Computed values

We ran GW (G0W0@r2SCAN) on Al<sub>2</sub>PbZrO<sub>6</sub> in R3 and found that its theoretical E<sub>g</sub>^dir is 5.388 eV and its median photon energy hν for optical transitions is 10.16 eV. We ran GGA-PBEsol on TaMn<sub>2</sub>Ga in P4/mmm (under biaxial strain of +1.2% in the (001) plane) and found that its orbital moment of the most magnetic element is 0.038 μB, its strain energy E<sub>s</sub> is 3.263 meV atom⁻¹ and its avg. in-plane stress (+ = tension) is 2.831 GPa. When ordered Sn<sub>2.5</sub>Ge<sub>0.5</sub>C<sub>2</sub> in Cm is calculated with GGA-PBEsol, the volume per atom is 17.6 Å^3/atom. We ran r²SCAN on RuPd8 in I4/mmm (remark: doubtful: two programs disagree under PBEsol) and found that its net spin moment is 0.66 μ_B/atom. When Bi<sub>3</sub>GaS<sub>3</sub>Te<sub>3</sub> in Pm (under biaxial strain of +2.4% in the (001) plane, other dimensions fixed) is calculated with evGW0@r2SCAN, the theoretical E<sub>g</sub>^dir is 1.409 eV and the median photon energy hν for optical transitions is 3.693 eV. When UCoP<sub>2</sub> in I4/mmm is calculated with HISS, the density of states N(E) averaged over approximately E<sub>F</sub> ± 0.2 eV is 0.358 states/eV per atom, the spin polarisation of the electronic states near the Fermi level is -43.40 % and the largest atomic spin magnetic moment is 1.753 μB. We ran HSE on Sr<sub>2</sub>Hg<sub>2</sub>InGa<sub>5</sub> in C2 and found that its density of states N(E) averaged over approximately E<sub>F</sub> ± 0.2 eV is 0.238 states/eV per atom. We ran r²SCAN on BaAg<sub>2</sub>Pd in Cmcm (under biaxial strain of +1.6% in the (100) plane) and found that its density of states N(E) averaged over approximately E<sub>F</sub> ± 0.2 eV is 0.348 states/eV per atom, its strain energy E<sub>s</sub> is 1.937 meV atom⁻¹ and its avg. in-plane stress (+ = tension) is 0.908 GPa. When Ag4SnBi in F-43m is calculated with r²SCAN, the lattice constant a is 7.982 Å, the density is 9.915 g cm⁻³ and the average nearest-neighbor distance is 2.982 Å. When HfMoCN in P3m1 is calculated with OFR2 (remark: doubtful: it includes the strain energy of another functional's geometry), the formation energy is -0.59 eV/atom. We ran MACE-MPA-0 (machine-learned potential) on Ru<sub>5</sub>Ni<sub>2</sub>Si<sub>2</sub>Ge<sub>2</sub> in P3m1 and found that its modulus of rigidity (Hill average) is 33.58 GPa, its Hill-averaged Young's modulus is 95.89 GPa, its elastic constant C<sub>11</sub> is 325.8 GPa, its elastic constant C<sub>12</sub> is 230.6 GPa, its elastic constant C<sub>13</sub> is 144.7 GPa and its elastic constant C<sub>33</sub> is 313.3 GPa. When BeZn<sub>3</sub>TeS<sub>3</sub> in R3m is calculated with GGA-PBEsol, the volume per atom is 19.8 Å^3/atom. We ran PET-MAD-S 1.6 (machine-learned potential) on Y<sub>3</sub>GaAl<sub>3</sub>P<sub>7</sub> in R3m and found that its volume per atom is 24.8 Å^3/atom. When Pb<sub>7</sub>SnSe<sub>8</sub> in Fm-3m (under biaxial strain of +1% in the (001) plane) is calculated with HSE, the theoretical E<sub>g</sub>^dir is 0.425 eV, the strain energy E<sub>s</sub> is 2.315 meV atom⁻¹ and the avg. in-plane stress (+ = tension) is 1.281 GPa. When Al<sub>2</sub>SiO<sub>5</sub> in Cmcm is calculated with MACE-MPA-0 (machine-learned potential), the modulus of rigidity (Hill average) is 118.5 GPa, the Hill-averaged Young's modulus is 301.9 GPa, the Poisson's ratio from the Hill-averaged bulk and shear moduli is 0.273, the polycrystalline P-wave velocity is 10.35 km/s, the polycrystalline transverse sound velocity is 5.782 km/s and the Debye temperature from elastic constants is 905.3 K. Measurements on Al2SiO5 (Pnma) find a Debye temperature of 900 K (calorimetric, adiabatic calorimetry below about 20 K). Measurements on Al2SiO5 (andalusite, Pnnm) find a longitudinal speed of sound of 9.668 km/s (single crystal, 298 K, Hill average from single-crystal elastic constants, Brillouin scattering) and a transverse speed of sound of 5.651 km/s (single crystal, Voigt average from single-crystal constants, Brillouin scattering). Measurements on Al2SiO5 (sillimanite, Pnma) find a shear modulus of 91.5 GPa (single crystal, 298 K, isotropic aggregate value), a Young's modulus of 236 GPa (single crystal, isotropic average) and a Poisson's ratio of 0.2705 (single crystal, isotropic average). When C7H6N4O in P-1 is calculated with rVV10 (remark: doubtful), the conduction-band effective mass is 5.49 m_e. When C<sub>2</sub>H<sub>6</sub>Cl<sub>5</sub>TaTe in Cmc2<sub>1</sub> (at 1 GPa) is calculated with rVV10 (remark: without LO-TO splitting), the top zone-centre optical mode is 3107 cm^-1. We ran r²SCAN on PdCo<sub>7</sub>Ge<sub>4</sub> in P-3m1 (remark: doubtful: it includes the strain energy of another functional's geometry) and found that its formation energy is 0.03 eV/atom. We ran OFR2 on 3R delafossite YCuO<sub>2</sub> (under biaxial strain of +1% in the (0001) plane) (remark: doubtful) and found that its harmonic mean of the directional hole effective masses is 2.389 m_e. When L12 Mn3Ge in Pm-3m is calculated with GGA-PBEsol, the density of states N(E) averaged over approximately E<sub>F</sub> ± 0.2 eV is 1.125 states/eV per atom, the average Fermi velocity is 1.858 10⁵ m/s, the spin polarisation of the electronic states near the Fermi level is 62.01 %, the modulus of rigidity (Hill average) is 68.27 GPa, the Hill-averaged Young's modulus is 185.3 GPa and the elastic constant C<sub>11</sub> is 245.1 GPa. When Zr<sub>2</sub>NiGeSi in C2/m (under biaxial strain of +2.4% in the (001) plane, other dimensions fixed) is calculated with SevenNet-l3i5 (machine-learned potential), the strain energy E<sub>s</sub> is 18.79 meV atom⁻¹ and the avg. in-plane stress (+ = tension) is 7.127 GPa. When Ga<sub>2</sub>In<sub>2</sub>P<sub>3</sub>As in I-4m2 is calculated with r²SCAN, the volume per atom is 23.6 Å^3/atom. We ran r²SCAN on MgMn<sub>2</sub>O<sub>3</sub> in C2/m and found that its volume per atom is 10.4 Å^3/atom. When Mo<sub>3</sub>VS<sub>8</sub> in P-6m2 (at 3 GPa) is calculated with PBEsol+DMFT, the theoretical electronic band gap is 0.00 eV. We ran r²SCAN on Rh<sub>5</sub>TlAl<sub>4</sub> in P4/mmm (shear strain of +1.2% between the [100] and [001] directions) and found that its average nearest-neighbor distance is 2.584 Å, its minimum first-shell distance around Tl is 2.906 Å and its maximum distance from Tl to its first-shell neighbors is 2.985 Å. When SiS (silicon monosulfide) in Imma is calculated with r2SCAN+rVV10, the theoretical E<sub>g</sub>^dir is 0.369 eV. We ran GGA-PBEsol on Sr<sub>2</sub>LuNbO<sub>6</sub> in C2/m and found that its harmonic mean of the directional hole effective masses is 0.851 m_e, its modulus of rigidity (Hill average) is 72.53 GPa, its Hill-averaged Young's modulus is 187.8 GPa, its Poisson's ratio from the Hill-averaged bulk and shear moduli is 0.294 and its polycrystalline P-wave velocity is 6.160 km/s. When C2H6Zn in P21/c (at 8 GPa) is calculated with mTASK, the harmonic mean of the directional hole effective masses is 1.425 m_e. We ran WC on Ba<sub>3</sub>Sc<sub>2</sub>HfO<sub>9</sub> in P-3m1 (under biaxial strain of +1% in the (0001) plane) and found that its density of states N(E) averaged over approximately E<sub>F</sub> ± 0.4 eV is 0.806 states/eV per atom. We ran r²SCAN on ScHfGa<sub>4</sub> in F-43m (using the ScHfAl<sub>4</sub> cell parameters) and found that its density of states N(E) averaged over approximately E<sub>F</sub> ± 0.2 eV is 0.354 states/eV per atom. When SiC<sub>2</sub>N<sub>4</sub> in Pn-3m (under biaxial strain of +3% in the (001) plane) is calculated with vdW-DF2 (remark: doubtful), the harmonic mean of the directional hole effective masses is 0.942 m_e. When Ni<sub>5</sub>Ge in C2/m (using the Pd<sub>5</sub>Ge cell parameters) is calculated with r²SCAN, the average nearest-neighbor distance is 2.463 Å and the average distance from the Ni site to the atoms in its nearest-neighbour shell is 2.786 Å.